Comparing methods with experiment: Néel temperature

monoclinic NaNiO2: calculated: r2SCAN+U 26 K | expt.: 20 K (from a peak in the susceptibility, on a powder)
YCrO4 (I41/a): calculated: r2SCAN+U 6.3 K | expt.: 18.5 K
Co3O4 (Fd-3m): calculated: r2SCAN+U fit to orders, Monte Carlo 29 K; r2SCAN+U 29 K | expt.: 33 K
perovskite KCoF3 (Pm-3m): calculated: r2SCAN+U 137 K; r2SCAN+U fit to orders, Monte Carlo 137 K | expt.: 114 K (cubic perovskite); 118 K (Mossbauer spectroscopy); 125 K; 115 K
LiMnPO4 (Pnma): calculated: r2SCAN+U 30 K | expt.: 34.85 K; 35 K (orthorhombic); 34.6 K; 33.9 K (by neutron diffraction, on a single crystal)
Cu2CdB2O6 (P21/c): calculated: r2SCAN+U 12 K | expt.: 9.8 K
monoclinic BiCrO3: calculated: r2SCAN+U 67 K | expt.: 110 K (polycrystal, G-type, with weak parasitic ferromagnetism); 109 K (monoclinic C2/c); 114 K (with weak ferromagnetism); 111 K (monoclinic C2/c, dc magnetic susceptibility)
KCrF3 (I4/mcm): calculated: r2SCAN+U 95 K | expt.: 46 K (magnetic susceptibility)
BiMnVO5 (P-1): calculated: r2SCAN+U 34 K | expt.: 11.5 K (roughly, by magnetic susceptibility and heat capacity)
laihunite (Fe3Si2O8): calculated: r2SCAN+U 128 K | expt.: 160 K (laihunite, M2 sheets; M1 iron orders only below 80 K)
wurtz-stannite Cu2MnSiS4: calculated: DFT (r2SCAN) 8.9 K | expt.: 8 K (for Mn, of the Mn moments, from the magnetic susceptibility, on a polycrystal)
monoclinic Li2MnO3: calculated: r2SCAN+U 23 K | expt.: 36.5 K (roughly, by magnetisation, on a single crystal)
rutile FeF2: calculated: r2SCAN+U fit to orders, Monte Carlo 58 K; r2SCAN+U 58 K | expt.: 78.4 K (from the specific heat)
CuSeO3 (P21/c): calculated: r2SCAN+U 13 K | expt.: 8 K (by magnetic susceptibility, on a single crystal)
FeSb2O4 (P42/mbc): calculated: r2SCAN+U 30 K | expt.: 46 K
melilite-type Ba2CoGe2O7: calculated: r2SCAN+U 6.2 K | expt.: 6.7 K (melilite, single crystal, neutron diffraction)